Calculated properties

Crystal & Space group & System & experiment & Functional & Remark & Result \\
\hline
Ti$_{3}$AuAl$_{2}$ & P4/mmm, tetragonal & (110)-oriented surface, d$_{slab}$ = 4.0 Å & - & vdW-DF3-opt1 & - & calculated band-gap energy 0.00 eV \\
TiNb3Mo5 & Imm2 & - & - & r2SCAN & - & calculated band-gap energy 0.00 eV \\
Ba4LaSn3O12 & Im-3m & neutral O vacancy (next to 1 Sn), 40-atom cell & - & PBEsol & - & largest displacement of a host atom 0.302 angstrom \\
Co$_{2}$Ni$_{3}$Cu$_{2}$ & I4mm, tetragonal & - & - & r2SCAN & - & D(E) averaged from about 0.4 eV below to about 0.4 eV above E$_{F}$ 0.783 states/eV per atom; spin polarisation in the vicinity of the Fermi level -62.70 %; largest local spin magnetic moment μ$_{spin}$ 1.977 Bohr magnetons \\
Mn3SnGe2 & P6/mmm & Pb substituting for Sn, 1 in 6 & - & r2SCAN & - & lattice parameter a 5.295 angstrom; unit-cell edge length c 4.013 angstrom; doped-site bond distance d$_{avg}$, averaged over the 6 nearest neighbours 2.672 angstrom; relative change in volume per atom 0.527 % \\
Sc$_{8}$C$_{2}$N$_{3}$ & C2/m, monoclinic & $\mathrm{P_{C}}$ defect, site fraction 1/4 & - & r2SCAN & - & lattice parameter a 11.46 angstrom; b-axis length 6.618 angstrom; unit-cell edge length c 5.667 angstrom; doped-site bond distance d$_{avg}$, averaged over the 6 nearest neighbours 2.464 angstrom; relative change in volume per atom 3.520 % \\
L10 CoPt & P4/mmm, tetragonal & - & ordered moment 1.7 μB (for Co, on a powder) & HSE06 & doubtful: it relaxed to a cell whose proportions differ from the given one's by over 8% & D(E) averaged from about 0.4 eV below to about 0.4 eV above E$_{F}$ 0.298 states/eV per atom; spin polarisation in the vicinity of the Fermi level -35.99 %; largest local spin magnetic moment μ$_{spin}$ 2.466 Bohr magnetons \\
LaInPo2 & Amm2 & neutral Cu interstitial, 24-atom cell & - & HSE06 & - & calculated widest DOS gap near the Fermi level E$_{F}$ 0.430 eV; calculated HOMO-LUMO gap 0.000 eV \\
Mg3AuZn8 & R3m & Ga substituting for Zn (site 2 of 4), 12.5% Ga & - & LDA & - & D(E) averaged from about 0.4 eV below to about 0.4 eV above E$_{F}$ 0.253 states/eV per atom \\
PtPd2Ag3 & P-3m1 & neutral Pt-on-Ag antisite, 36-atom cell & - & r2SCAN & - & average nearest-neighbor outward relaxation at the defect site -0.018 angstrom; largest displacement of a host atom 0.054 angstrom \\
BiSb$_{2}$GaTe$_{6}$ & Cm, monoclinic & freestanding sheet, 1 layer thick & - & r2SCAN+D3(BJ) & - & ionization potential 4.99 eV \\
LaCuRhGe$_{2}$ & I$\bar{4}$m2, tetragonal & (100)-oriented surface, d$_{slab}$ = 8.4 Å & - & HSE06 & - & D(E) averaged from about 0.2 eV below to about 0.2 eV above E$_{F}$ 0.398 states/eV per atom \\
PtSnS & Pca2$_{1}$, orthorhombic & (100)-oriented surface, d$_{slab}$ = 15.3 Å & - & r2SCAN & - & ionization potential 4.81 eV \\
Ba$_{2}$TiMnSe$_{6}$ & - & thin film exposing the (10$\bar{1}$0) face, ≈12 Å thick, Se → Te substitution at the outermost Se sites & - & LDA & - & D(E) averaged from about 0.2 eV below to about 0.2 eV above E$_{F}$ 0.376 states/eV per atom; spin polarisation in the vicinity of the Fermi level 11.68 %; largest local spin magnetic moment μ$_{spin}$ 2.530 Bohr magnetons \\
Cd3ZnS3Te & Cm & - & - & PET-MAD-S 1.6 (machine-learned potential) & without LO-TO splitting & highest-frequency Γ mode without LO–TO splitting 296 cm^-1 \\
HfTiPd$_{4}$Al$_{2}$ & P$\bar{6}$m2, hexagonal & $\mathrm{Ge_{Al}}$ defect, site fraction 1/8 & - & r2SCAN & - & lattice parameter a 4.237 angstrom; unit-cell edge length c 8.388 angstrom; doped-site bond distance d$_{avg}$, averaged over the 6 nearest neighbours 2.560 angstrom; relative change in volume per atom -0.021 % \\
KAuS3 & C2/c & Sr substituting for K, 1 in 6 & - & PBEsol & - & calculated widest DOS gap near the Fermi level E$_{F}$ 1.215 eV; calculated HOMO-LUMO gap 0.000 eV \\
Ni2AgIn & P-3m1 & - & - & HSE06 & - & calculated band-gap energy 0.00 eV \\
SrMg$_{2}$In$_{6}$ & Immm, orthorhombic & - & - & HSE06 & doubtful: it includes the strain energy of another functional's geometry & formation energy from the elements -0.19 eV atom⁻¹ \\
FeNbGe2 & P4/nmm & - & - & v2-sregTM & - & D(E) averaged from about 0.2 eV below to about 0.2 eV above E$_{F}$ 0.475 states/eV per atom; spin polarisation in the vicinity of the Fermi level -34.54 %; largest local spin magnetic moment μ$_{spin}$ 2.565 Bohr magnetons \\
TaSnSe2 & P-6m2 & Bi substituting for Sn, 1 in 9 & - & PBEsol & - & D(E) averaged from about 0.4 eV below to about 0.4 eV above E$_{F}$ 0.362 states/eV per atom \\
CuClI & P$\bar{1}$, triclinic & (010)-oriented surface, d$_{slab}$ = 11.7 Å & - & r2SCAN & - & workfunction 6.50 eV \\
ScNi$_{4}$Ga & Cmmm, orthorhombic & neutral $\mathrm{Ga_{Sc}}$ defect, simulation box of 36 atoms & - & PBEsol & - & D(E) averaged from about 0.4 eV below to about 0.4 eV above E$_{F}$ 0.712 states/eV per atom \\
Cu$_{4}$Hf$_{3}$Sn$_{4}$ & I$\bar{4}$2m, tetragonal & - & - & HSE06 & - & calculated HOMO-LUMO gap 0.000 eV \\